Computed values

## MgNbO3 in P-1
r²SCAN results
atomic volume: 11.1 Å³ per atom

## SrLaCuPtO6 in R3
r²SCAN results
atomic volume: 12.2 Å³ per atom

## Hf5MnTe2 in I4/mcm
r2SCAN+rVV10 results
atomic volume: 20.4 Å³ per atom

## Na2Fe2MoO5 in P21
r2SCAN+U results
atomic volume: 11.0 Å³ per atom

## BrF2 in C2
r2SCAN+rVV10 results
atomic volume: 19.2 Å³ per atom

## NbSiBr7Cl in C2/m
r2SCAN+D4 results
atomic volume: 34.8 Å³ per atom

## HgNi3SbO8 in R-3m
r2SCAN+U results
atomic volume: 14.3 Å³ per atom

## KPdAlBr6 in P21/m
r2SCAN+rVV10 results
atomic volume: 31.8 Å³ per atom

## lutetium carbodiimide in R32
r²SCAN results
atomic volume: 15.2 Å³ per atom
experimental value: volume 15.16 Å³/atom (293 K, diffraction)

## BaCrO3(TeO3) in P21
r2SCAN+U results
atomic volume: 17.1 Å³ per atom

## Si2H6ClF in Cm
r2SCAN+D4 results
atomic volume: 14.8 Å³ per atom

## TlGa4AsP4 in I-4
r2SCAN+rVV10 results
atomic volume: 21.8 Å³ per atom

## NbBe2H9 in P422
r²SCAN results
atomic volume: 8.7 Å³ per atom

## Mg2CdZn2Te5 in I-4m2
HSEsol results
atomic volume: 31.1 Å³ per atom

## TiTcAl6 in P4/mmm
r²SCAN results
atomic volume: 15.0 Å³ per atom

## Bi2InGaO6 in Cm
vdW-DF3-opt2 results
atomic volume: 14.6 Å³ per atom